DFT results

orthorhombic Ni₂AlB₂ in No. 65
functional: PBEsol
lowest optical phonon at the zone centre (negative if imaginary): 146.3 cm⁻¹

Sr2ZrHfO6 in Fm-3m, on the lattice of Sr2ZrTiO6
functional: HSE06
computed band gap: 5.3 eV

Mn6FeInO2 in Fm-3m
functional: HSE06
density of states within about 0.2 eV of the Fermi level: 0.294 states/eV per atom
spin polarisation near the Fermi level: 41.77 %
largest spin moment on one atom: 4.075 μB

monoclinic TiTeSe₂ in No. 6, +1.2% [100] uniaxial strain
functional: rev-vdW-DF2
volume: 23 Å³/atom

trigonal SnMn₃STe₃ in No. 156
functional: SevenNet-l3i5 (machine-learned potential)
volume: 33 Å³/atom

Pb4HgS3Se2 in I4mm
functional: PET-OMat-S (machine-learned potential)
shear modulus (Hill average): 19.68 GPa
Young's modulus (Hill average): 50.12 GPa
elastic constant C11: 80.50 GPa
elastic constant C12: 45.75 GPa
elastic constant C13: 18.06 GPa
elastic constant C33: 40.60 GPa

monoclinic Pt₃IrGe₄ in No. 12
functional: HSE06
volume: 16 Å³/atom

monoclinic InGa₆As₄Sb₃ in No. 8
functional: r²SCAN
volume: 26 Å³/atom

tetragonal Ti₂Cu₃ in No. 139
functional: PBEsol
volume: 13 Å³/atom
observed: volume = 13.77 Å³/atom (diffraction)

trigonal MoNbSeTe₃ in No. 156
functional: rVV10
volume: 26 Å³/atom

BaAgNiAl5 in C2/c
functional: MACE-MPA-0 (machine-learned potential)
formation energy: -0.3 eV/atom

tetragonal Ga₃PAs₂ in No. 119
functional: r²SCAN
computed smallest direct gap: 1.359 eV

C14 YOs2 in P63/mmc, +1.2% biaxial strain in the (0001) plane
functional: r2SCAN+rVV10
density of states within about 0.4 eV of the Fermi level: 0.917 states/eV per atom

tetragonal Y₅CoHg₄ in No. 123
functional: PBEsol+DMFT
largest lasting moment of a d shell in the paramagnet: 0.748 μB
largest instantaneous moment of a d shell: 1.602 μB
mass enhancement of the quasiparticles: 1.372

orthorhombic Nb₂TaVGe₂ in No. 71, constrained to the Zr₂TaVGe₂ lattice
functional: r²SCAN
density of states within about 0.2 eV of the Fermi level: 0.636 states/eV per atom
shear modulus (Hill average): 54.32 GPa
Young's modulus (Hill average): 142.6 GPa
Poisson's ratio (Hill average): 0.312
longitudinal speed of sound in a polycrystal: 4.755 km/s
transverse speed of sound in a polycrystal: 2.483 km/s

Y2MnNi4Sb3 in P-4m2
functional: r²SCAN
volume: 18 Å³/atom